Compound & Symmetry & Case & Method & Remark & Calculated bandgap [eV] & experimental value \\
\hline
BiSb₃Se₂Te₄ & - & 2D sheet, uniaxial strain εxx = +1%, x ∥ shortest lattice vector & TPSS & - & 0.71 & - \\
tetragonal Zn₃SiO₅ & P4/nmm & under biaxial strain of +0.5% in the (001) plane & PBE0@PBE & - & 4.15 & - \\
orthorhombic hafnium germanate & Pmn2₁ & - & AM05 & - & 2.09 & - \\
triclinic Li₃AlAs₂Mo₂O₁₄ & P-1 & +1.2% uniaxial strain parallel to [001] & AM05 & - & 2.68 & - \\
cubic MnZn & Pm-3m & constrained to the AgZn lattice & DFT (LDA) & - & 0.00 & - \\
tetragonal SiPd & I-4m2 & - & revPBE & - & 0.00 & SiPd (B31, Pnma): band gap = 0 eV (a metal, no gap) \\
rhombohedral TiHfCN & R3m & +0.5% uniaxial strain parallel to [11-20] & rSCAN & - & 0.00 & - \\
monoclinic TiNiSi₄ & P2/c & at p = 10 GPa & SCAN & - & 0.00 & - \\
GeBiSbTe₄ & - & 2D sheet, strained +4.8% along both in-plane axes & r2SCAN+rVV10 & doubtful: so small a gap may close between the k-points & 0.04 & - \\
TaNbO4 & Pmmm & +1% uniaxial strain along [010] & DFT-PBEsol & - & 0.00 & - \\
rhombohedral Bi₃InS₃Se₃ & R3m & - & DFT (LDA) & - & 0.34 & - \\
TaNb3S8 & P-6m2 & - & PBE+D3(BJ) & - & 0.00 & - \\
tetragonal CdPb₃SeTe₃ & P4/mmm & constrained to the CdHg₃SeTe₃ lattice & DFT-PBEsol & - & 0.00 & - \\
rhombohedral CoNiSi₄ & R-3m & under biaxial strain of -2% in the (0001) plane & DFT (LDA) & - & 0.00 & - \\
hexagonal MoSn₂ & P6₂22 & - & HSE06@PBE & doubtful: the step to a band edge, which was taken from another method's bands, may not hold here & 0.66 & - \\
rhombohedral NaAuBr₂ & R-3m & at p = 0.5 GPa & HSE06@PBE & - & 1.89 & - \\
rhombohedral Zn₇S₂Se₅ & R3m & - & PBE+D3(BJ) & - & 1.18 & - \\
hexagonal palladium monogermanide & P6₃/mmc & - & DFT-PBE & - & 0.00 & - \\
monoclinic ordered Sn₀.₁₂₅Ge₀.₈₇₅S & Cm & - & PBE0@PBE & - & 2.49 & - \\
anatase titanium dioxide & - & - & GFN1-xTB (tight binding) & - & 1.72 & band gap = 3.21 eV (anatase, powder, UV-vis diffuse reflectance) \\
ZrVS4 & P-3m1 & -0.5% biaxial strain in the (0001) plane & PBE+D3(BJ) & - & 0.00 & - \\
wurtzite GaP & P63mc & +1.5% biaxial strain in the (11-20) plane & HSE06@PBE & - & 2.01 & GaP (wurtzite, P63mc): band gap = 2.13 eV (nanostructure, 4 K) \\
orthorhombic ordered Hf₀.₇₅Zr₀.₂₅O₂ & Amm2 & +1% uniaxial strain parallel to [001] & HSE06@PBE & - & 6.43 & - \\
orthorhombic GdPt₂AgZn₂ & Imm2 & biaxially strained by +2.4% in the (001) plane, cell otherwise fixed & DFT-PBE & - & 0.00 & - \\
BaSe & P63/mmc & at 0.5 GPa, started as wurtzite & GW (G0W0 from LDA) & - & 3.31 & BaSe (Fm-3m) at ambient pressure: band gap = 3.7 eV \\
tetragonal zirconium oxysulfide & - & -2% uniaxial strain parallel to [110] & PBE0 & - & 2.17 & - \\
SnGeSSe3 & P3m1 & - & r2SCAN+rVV10 & doubtful: the gap is so narrow that the bands may be crossed or inverted & 0.12 & - \\
Ga12P6BiSb4As & Cm & on the lattice of In12P6BiSb4As & DFT-PBEsol & - & 0.00 & - \\
monoclinic Zn₂CdGa₂GeO₈ & Cm & -1% uniaxial strain parallel to [010] & HSE06@PBE & - & 2.22 & - \\
1T-hafnium disulfide & P-3m1 & under biaxial strain of -2% in the (0001) plane & GW (G0W0 from PBE) & - & 1.68 & unstrained HfS2 (P-3m1): band gap = 1.9 eV \\
rhombohedral NaAgBi₂O₆ & R3 & at p = 2 GPa & DFT-PBEsol & - & 0.00 & - \\
hexagonal GaNbC₂ & P6₃mc & constrained to the GaVC₂ lattice & DFT-PBEsol & doubtful: the gap is so narrow that the bands may be crossed or inverted & 0.02 & - \\